When TiNiSi [F-43m] is calculated with DFT-PBEsol, the mean atomic volume is 14.0 Å3/atom. When TiNiSi (Pnma) is measured, the volume is 13.19 Å³/atom (diffraction).